trigonal CoAg₃Cu₂Sn₆ in P-3m1 (uniaxial strain ∥ [11-20]: +3%) was studied in PET-OMat-S (machine-learned potential), where its energy relative to the unstrained cell equals 1.311 meV/atom and its uniaxial stress, positive in tension equals 0.756 GPa.
In experiments on unstrained GaP (F-43m), the volume is 20.24 Å³/atom (diffraction). Within GFN1-xTB (tight binding), wurtzite GaP in P63mc (+1% uniaxial strain along [11-20]) is found to have a volume of 23 Å³ per atom.
Within MACE-MPA-0 (machine-learned potential), monoclinic Ir₄Ni₄Ge₃Si₅ in Pm is found to have a shear modulus (Hill average) of 73.36 GPa and a Young's modulus (Hill average) of 192.0 GPa.
Within DFT-PBE, monoclinic GeSi₂N₄ in P2₁/m (uniaxial strain ∥ [001]: +2.4%) is found to have a computed band gap of 3.3 eV.
Within vdW-DF-C09, monoclinic Mg₃SnO₄ in C2/m (remark: doubtful: it includes the strain energy of another functional's geometry) is found to have an energy of formation of -2.4 eV per atom.
tetragonal SrCaSn₂O₆ in P4/mmm was studied in MACE-MPA-0 (machine-learned potential), where its energy of formation equals -2.3 eV per atom.
Experimentally, SrTiO3 (Pm-3m) has a band gap of 3.25 eV (cubic perovskite). Within PBEsol0, cubic SrTiO₃ is found to have a computed band gap of 4.0 eV.
Within DFT (LDA), rhombohedral ZnSiN₂ in R3m is found to have a computed smallest direct gap of 0.798 eV.
orthorhombic Y₂FeCo₃B₄ in C222 (uniaxial strain ∥ [001]: +2.4%) was studied in DFT-PBEsol, where its lattice constant a equals 5.001 Å, its lattice constant b equals 9.119 Å, its lattice constant c equals 5.137 Å, its density equals 6.432 g/cm³, its mean distance to the nearest neighbour equals 2.157 Å and its shortest distance from B to its first shell of neighbours equals 1.973 Å.
orthorhombic SnPbSi₂O₈ in Pmmm was studied in MACE-MPA-0 (machine-learned potential), where its bulk modulus equals 185 GPa.
Within GFN1-xTB (tight binding), rhombohedral Al₂PAs in R3m (ε_biax = -1% in the (0001) plane) is found to have a volume of 21 Å³ per atom.
Within HSE06@PBE, Rb2MgF4 in I4/mmm (on the lattice of K2MgF4) is found to have a computed smallest direct gap of 9.475 eV.
Within PW91, monoclinic AlNbO₄ in P2₁/c (under 3 GPa pressure) is found to have a volume of 10 Å³ per atom.
Within DFT-PBE, monoclinic HfZrTi₂O₈ in Pm (ε_biax = +0.8% in the (001) plane) is found to have a mean electron mass of 1.06 electron masses.
Within SevenNet-l3i5 (machine-learned potential), trigonal Sn₇Si₅ in P3m1 is found to have a shear modulus (Hill average) of 15.19 GPa, a Young's modulus (Hill average) of 41.63 GPa, an elastic constant C11 of 72.28 GPa, an elastic constant C12 of 40.06 GPa, an elastic constant C13 of 42.09 GPa and an elastic constant C33 of 90.10 GPa.
trigonal MgCuO₂ in P3m1 was studied in PET-OMat-S (machine-learned potential), where its elastic constant C11 equals 127.2 GPa, its elastic constant C12 equals 143.1 GPa, its elastic constant C13 equals 97.45 GPa, its elastic constant C33 equals 256.6 GPa and its elastic constant C44 equals 70.67 GPa.
Experiment gives unstrained AlCuO2 (R-3m) a static permittivity of 5.5 (single crystal, along c, polarized infrared reflectance). hexagonal AlCuO₂ in P6₃/mmc (keeping the ScCuO₂ lattice) was studied in DFT-PBE, where its static permittivity equals 21.
rhombohedral ZrVN₂ in R-3m (under 6 GPa pressure) was studied in r2SCAN+rVV10, where its density of states within about 0.2 eV of the Fermi level equals 0.469 states/eV per atom and its mean Fermi velocity equals 4.436 10⁵ m/s.
NaLiMn4S8 in F-43m (-1% biaxial strain in the (110) plane) was studied in DFT-PBEsol, where its volume equals 17 Å³ per atom.
Within PBE+U, Li4V5Cr3O16 in Cm is found to have a lattice constant a of 10.10 Å, a lattice constant b of 5.971 Å, a lattice constant c of 9.556 Å and a β of the conventional cell of 91.00 °.
Within vdW-DF2, CdI2-type MgI₂ in P-3m1 (ε_biax = +2.4% in the (0001) plane) (remark: without LO-TO splitting) is found to have a top optical phonon of 243 cm⁻¹.
Within DFT-PBE, rhombohedral Ni₄AgCuSn₂ in R-3m (ε_biax = -0.8% in the (0001) plane) is found to have a strain normal to the (0001) plane of 0.673 %.
In4As3Sb in Cm was studied in r2SCAN+D4, where its volume equals 30 Å³ per atom.
tetragonal Cu₂InGaSe₄ in I-4 was studied in DFT-PBE, where its lattice constant a equals 5.775 Å, its lattice constant c equals 11.56 Å, its density equals 5.404 g/cm³, its mean distance to the nearest neighbour equals 2.471 Å, its shortest distance from Se to its first shell of neighbours equals 2.438 Å and its longest distance from Se to its first shell of neighbours equals 2.641 Å.
Within DFT-r2SCAN, rhombohedral Sb (under 8 GPa pressure) (remark: doubtful) is found to have a density of states within about 0.2 eV of the Fermi level of 0.188 states/eV per atom.
A two-dimensional crystal of WS₂ was studied in DFT-PBE (remark: without LO-TO splitting), where its top optical phonon equals 430 cm⁻¹.
Within r2SCAN+rVV10, tetragonal YAl₄N₅ in I4/m is found to have a hole mass (harmonic mean over directions) of 0.459 m_e.
Within PBE+D3, orthorhombic GeSi₅C₂ in Pmm2 (ε_biax = -0.5% in the (001) plane) is found to have a density of states within about 0.2 eV of the Fermi level of 0.103 states/eV per atom.
rutile NbO₂ was studied in DFT-PBE, where its density of states within about 0.2 eV of the Fermi level equals 0.532 states/eV per atom.
Within DFT-PBEsol, trigonal ScCu₂GaO₄ in P-3m1 is found to have a lowest optical phonon at the zone centre (negative if imaginary) of 42.94 cm⁻¹, a mean electronic relative permittivity of 6.064 and a long-wavelength refractive index (mean over directions) of 2.463.
Within PBE+D3(BJ), NbMoS2Se2 in P-6m2 is found to have a density of states within about 0.2 eV of the Fermi level of 0.472 states/eV per atom.
Within DFT-r2SCAN, cubic Cu₃GaN in Pm-3m (under 7.5 GPa pressure) is found to have a density of states within about 0.2 eV of the Fermi level of 0.353 states/eV per atom.